First-principles data

[r2SCAN+U with independent particles and r2SCAN+U's gap, at long wavelengths] Li4Mn3V3W2O16 (Cm), gap: own, wavelength: 589, thickness: 500: zero-frequency IPA refractive index n(0) = 2.46, long-wavelength birefringence in the independent-particle approximation = 0.232
[r2SCAN with independent particles and r2SCANh's gap, at long wavelengths] ZnMoN2 (P63mc), gap: own, wavelength: 589, thickness: 500: zero-frequency IPA refractive index n(0) = 3.423, long-wavelength birefringence in the independent-particle approximation = 0.390
[r2SCAN with independent particles and r2SCANh's gap, at long wavelengths] IO6PbRb (P6322, hexagonal), gap: own, wavelength: 589, thickness: 500: zero-frequency IPA refractive index n(0) = 1.81, long-wavelength birefringence in the independent-particle approximation = 0.107
[r2SCAN+U with independent particles and HSE06's gap, at long wavelengths] BaO8V3 (P21/m, monoclinic), gap: HSE06, wavelength: 365, thickness: 500: zero-frequency IPA refractive index n(0) = 2.14, long-wavelength birefringence in the independent-particle approximation = 0.161
[r2SCAN with independent particles and HSE06's gap, at long wavelengths] Ca3PbS4 (Pmmm, orthorhombic), gap: HSE06, wavelength: 589, thickness: 500: zero-frequency IPA refractive index n(0) = 2.48, long-wavelength birefringence in the independent-particle approximation = 0.212
[r2SCAN with independent particles and HSE06's gap, at long wavelengths] MgP2 (Pna21, orthorhombic), gap: HSE06, wavelength: 589, thickness: 500: zero-frequency IPA refractive index n(0) = 2.61, long-wavelength birefringence in the independent-particle approximation = 0.186
[r2SCAN with independent particles and HSE06's gap, at long wavelengths] Al2GeS (I-42d, tetragonal), gap: HSE06, wavelength: 589, thickness: 500: zero-frequency IPA refractive index n(0) = 2.946, long-wavelength birefringence in the independent-particle approximation = 0.066
[r2SCAN+U with independent particles and HSE06's gap, at long wavelengths] NiO (Fm-3m), gap: HSE06, wavelength: 207, thickness: 500: zero-frequency IPA refractive index n(0) = 2.19, long-wavelength birefringence in the independent-particle approximation = 0.002; vs measured: refractive index = 2.33 (298 K, in the visible), size of the birefringence = 0.003 (at 590 nm, thin layer, single antiferromagnetic domain below Néel temperature, optic axis [111], approximate)
[r2SCAN with independent particles and HSE06's gap, at long wavelengths] CdCu2S2SiTe2 (Fmm2, orthorhombic), gap: HSE06, wavelength: 589, thickness: 500: zero-frequency IPA refractive index n(0) = 2.80, long-wavelength birefringence in the independent-particle approximation = 0.175
[r2SCAN with independent particles and HSE06's gap, at long wavelengths] zircon-type AsLuO4, gap: HSE06, wavelength: 355, thickness: 500: zero-frequency IPA refractive index n(0) = 1.82, long-wavelength birefringence in the independent-particle approximation = 0.093
[r2SCAN with independent particles and HSE06's gap, at long wavelengths] orthorhombic CaTiO3 (Pnma), gap: HSE06, wavelength: 589, thickness: 500: zero-frequency IPA refractive index n(0) = 2.229, long-wavelength birefringence in the independent-particle approximation = 0.004; vs measured: refractive index = 2.34 (perovskite, natural mineral), size of the birefringence = 0.017 (perovskite, at 589 nm)
[r2SCAN+U with independent particles and HSE06's gap, at long wavelengths] CuFeO3 (C2/m, monoclinic), gap: HSE06, wavelength: 193, thickness: 500: zero-frequency IPA refractive index n(0) = 3.03, long-wavelength birefringence in the independent-particle approximation = 0.892
[r2SCAN+U with independent particles and HSE06's gap, at long wavelengths] F6GeMn (Fm-3m, cubic), gap: HSE06, wavelength: 193, thickness: 500: zero-frequency IPA refractive index n(0) = 1.41, long-wavelength birefringence in the independent-particle approximation = 0.002
[r2SCAN with independent particles and HSE06's gap, at long wavelengths] pyrochlore O7Ti2Y2, gap: HSE06, wavelength: 589, thickness: 500: zero-frequency IPA refractive index n(0) = 2.18, long-wavelength birefringence in the independent-particle approximation = 0.000; vs measured: refractive index = 2.34 (quoted bulk value)
[r2SCAN+rVV10 with independent particles and HSE06's gap, at long wavelengths] monoclinic NaS2Sb (C2/c, monoclinic), gap: HSE06, wavelength: 589, thickness: 500: zero-frequency IPA refractive index n(0) = 2.788, long-wavelength birefringence in the independent-particle approximation = 0.406
[r2SCAN with independent particles and HSE06's gap, at long wavelengths] ZrNb3O6 (R-3), gap: HSE06, wavelength: 589, thickness: 500: zero-frequency IPA refractive index n(0) = 2.674, long-wavelength birefringence in the independent-particle approximation = 0.036
[r2SCAN with independent particles and HSE06's gap, at long wavelengths] Al2InN3 (Cmc21, orthorhombic), gap: HSE06, wavelength: 589, thickness: 500: zero-frequency IPA refractive index n(0) = 2.17, long-wavelength birefringence in the independent-particle approximation = 0.026
[r2SCAN with independent particles and r2SCANh's gap, at long wavelengths] Ba2In2O5 (Ima2, orthorhombic), gap: own, wavelength: 589, thickness: 500: zero-frequency IPA refractive index n(0) = 1.99, long-wavelength birefringence in the independent-particle approximation = 0.080
[r2SCAN with independent particles and r2SCAN's gap, at long wavelengths] BiCaO6SrY (P-1, triclinic), gap: own, wavelength: 589, thickness: 500: zero-frequency IPA refractive index n(0) = 2.07, long-wavelength birefringence in the independent-particle approximation = 0.025
[r2SCAN+U with independent particles and HSE06's gap, at long wavelengths] spinel CdFe2O4 (Fd-3m, cubic), gap: HSE06, wavelength: 589, thickness: 30: zero-frequency IPA refractive index n(0) = 2.17, long-wavelength birefringence in the independent-particle approximation = 0.003; vs measured: refractive index = 2.39 (at 589 nm)
[r2SCAN with independent particles and HSE06's gap, at long wavelengths] Ba3W2O9 (C2/c), gap: HSE06, wavelength: 589, thickness: 500: zero-frequency IPA refractive index n(0) = 2.108, long-wavelength birefringence in the independent-particle approximation = 0.096
[r2SCAN+rVV10 with independent particles and G0W0's gap, at long wavelengths] O6SnTi2 (P-31m, trigonal), gap: G0W0, wavelength: 800, thickness: 500: zero-frequency IPA refractive index n(0) = 2.25, long-wavelength birefringence in the independent-particle approximation = 0.139
[r2SCAN with independent particles and HSE06's gap, at long wavelengths] O9Ti4Tl2 (C2/m, monoclinic), gap: HSE06, wavelength: 589, thickness: 500: zero-frequency IPA refractive index n(0) = 2.25, long-wavelength birefringence in the independent-particle approximation = 0.101
[r2SCAN with independent particles and HSE06's gap, at long wavelengths] O14Pb3TeV2Zn3 (P321, trigonal), gap: HSE06, wavelength: 589, thickness: 500: zero-frequency IPA refractive index n(0) = 2.021, long-wavelength birefringence in the independent-particle approximation = 0.007; vs measured: O14Pb3TeV2Zn3 (cheremnykhite): refractive index = 1.997 (at 589 nm, greatest principal value)
[r2SCAN with independent particles and HSE06's gap, at long wavelengths] CdTiO3 (Pnma), gap: HSE06, wavelength: 589, thickness: 500: zero-frequency IPA refractive index n(0) = 2.36, long-wavelength birefringence in the independent-particle approximation = 0.016
[r2SCAN+U with independent particles and HSE06's gap, at long wavelengths] Fe9O10 (P-1), gap: HSE06, wavelength: 589, thickness: 500: zero-frequency IPA refractive index n(0) = 2.31, long-wavelength birefringence in the independent-particle approximation = 0.187
[r2SCAN with independent particles and HSE06's gap, at long wavelengths] Ba3MgNbO9Ta (P3m1, trigonal), gap: HSE06, wavelength: 589, thickness: 500: zero-frequency IPA refractive index n(0) = 2.07, long-wavelength birefringence in the independent-particle approximation = 0.021
[r2SCAN with independent particles and HSE06's gap, at long wavelengths] Ba2AgScO4 (P4/mmm), gap: HSE06, wavelength: 589, thickness: 500: zero-frequency IPA refractive index n(0) = 2.069, long-wavelength birefringence in the independent-particle approximation = 0.067
[r2SCAN with independent particles and r2SCANh's gap, at long wavelengths] Pb4Hf3TiO12 (Pm), gap: own, wavelength: 589, thickness: 500: zero-frequency IPA refractive index n(0) = 2.32, long-wavelength birefringence in the independent-particle approximation = 0.036
[r2SCAN with independent particles and HSEsol's gap, at long wavelengths] stannite Cu2CdSiTe4 (I-42m), gap: own, wavelength: 589, thickness: 500: zero-frequency IPA refractive index n(0) = 3.095, long-wavelength birefringence in the independent-particle approximation = 0.091
[r2SCAN+U with independent particles and r2SCAN+U's gap, at long wavelengths] mullite-type Bi2Fe4O9, gap: own, wavelength: 700, thickness: 200: zero-frequency IPA refractive index n(0) = 2.31, long-wavelength birefringence in the independent-particle approximation = 0.058
[r2SCAN with independent particles and HSE06's gap, at long wavelengths] Al2B2BaO7 (R32, rhombohedral), gap: HSE06, wavelength: 420, thickness: 500: zero-frequency IPA refractive index n(0) = 1.539, long-wavelength birefringence in the independent-particle approximation = 0.039